Computed values

According to HSEsol, LaAuGa2Al4 in P4/mmm has a DOS within ~0.4 eV of EF of 0.205 states/eV per atom.

At the hybrid DFT (HSE06) level, a neutral carbon interstitial in CaTaGe in P4/nmm (24-atom supercell) shows a DOS within ~0.4 eV of EF of 0.172 states/eV per atom.

At the r2SCAN+rVV10 level, a neutral Zn vacancy in Zr2MnZn in P4/mmm (32-atom cell, from the pure elements) shows a defect formation enthalpy ΔHf of 1.6 eV.

According to DFT (PBEsol), a (001)-oriented surface of diyttrium carbide in Fd-3m (t_film = 7.7 Å) has an E_surf of 1.0 J m⁻².

At the DFT (PBEsol) level, a (10-10)-oriented surface of Mg2Ni3As in P6_3/mmc (t_film = 8.6 Å) shows a DOS within ~0.2 eV of EF of 0.619 states/eV per atom.

According to rMS-RPBEl, a (11-20)-oriented surface of scandium monoselenide in P-6m2 (t_film = 9.0 Å) has a DOS within ~0.2 eV of EF of 0.432 states/eV per atom.

At the HSE12s level, the (110) surface of Pd2AuCu3 in P4/mmm (8.6 Å film) (remark: doubtful) shows a vacuum work function of 4.8 eV.

According to DFT-LDA, a neutral sulfur vacancy defect (site 1 of 2) in K2PdS2 in Cmc2_1 (30-atom supercell) has a computed largest gap near EF of 0.686 eV and a computed ε(lowest unoccupied) − ε(highest occupied) of 0.686 eV.

At the DFT (PBEsol) level, Co3Ga2Sn2 in C2/m (remark: doubtful: it relaxed to a cell whose proportions differ from the given one's by over 8%) shows a computed bandgap of 0.0 eV.

According to DFT-LDA, α-Sr2CrO4 in I4/mmm has a DOS within ~0.2 eV of EF of 0.392 states/eV per atom, a degree of spin polarisation around EF of 86.51 % and a largest atomic spin magnetic moment of 1.597 Bohr magnetons.

At the B3PW91 level, BaCoSe2O8 in C2/m shows a computed bandgap of 4.2 eV.

At the HISS+SOC level, a sheet of PbAt2 in P63mc (2 layers) shows a computed bandgap of 1.2 eV.

According to rMS-RPBEl, ZrTiGe in Ima2 (remark: doubtful: it includes the strain energy of another functional's geometry) has an energy of mixing ΔE_mix (reference states: Zr2Ge and Ti2Ge, both in space group I4/mcm) of 36.55 meV/atom.

At the hybrid DFT (HSE06) level, BaTiV2O8 in C2/m shows a computed largest gap near EF of 3.857 eV and a computed ε(lowest unoccupied) − ε(highest occupied) of 3.857 eV.

According to DFT (PBEsol), NaMg2AlS4 in I-42m (remark: doubtful) has a hole eff. mass (directional harmonic avg.) of 1.745 mₑ.

According to hybrid DFT (HSE06), CaNi2O5 in Pmmn (remark: doubtful: it includes the strain energy of another functional's geometry) has a formation energy per atom of -1.3 eV/atom.

According to hybrid DFT (HSE06), Ca substituting for Li (site 1 of 2) in hexagonal LiO in P63/mmc (1 in 36) has a computed largest gap near EF of 3.906 eV and a computed ε(lowest unoccupied) − ε(highest occupied) of 0.000 eV. Measurements on undoped LiO (P63/mmc) find an optical gap of 3.0 eV (powder, 295 K, UV/Vis diffuse reflectance).

According to r2SCAN-L, an yttrium dopant on a zirconium site in ZrIrIn5 in P4/mmm (1 of 4 replaced) has a DOS within ~0.4 eV of EF of 0.408 states/eV per atom.

According to r2SCAN+SOC, a tantalum dopant on a calcium site in Ca2RhAl3 in R-3m (1 of 8 replaced) has a DOS within ~0.4 eV of EF of 0.519 states/eV per atom.

According to SOGGA, Hg8N4ICl3 in P-3m1 has a volume of 27 A^3/atom.

According to MACE-MPA-0 (machine-learned potential), CaLa5Au6 in Immm (remark: without LO-TO splitting) has an ω_max(Γ) of 138 1/cm.

At the r2SCAN+SOC level, Sr2Pt3InGe4 in P-4m2 shows a DOS within ~0.4 eV of EF of 0.387 states/eV per atom.

At the optB86b-vdW+U level, Ba2NiN2 in I4/mmm shows a largest atomic spin magnetic moment of 1.272 Bohr magnetons.

According to DFT (r2SCAN), a neutral carbon vacancy defect (site 2 of 3) in Sc8C5 in C2/m (26-atom supercell) has a DOS within ~0.4 eV of EF of 0.670 states/eV per atom.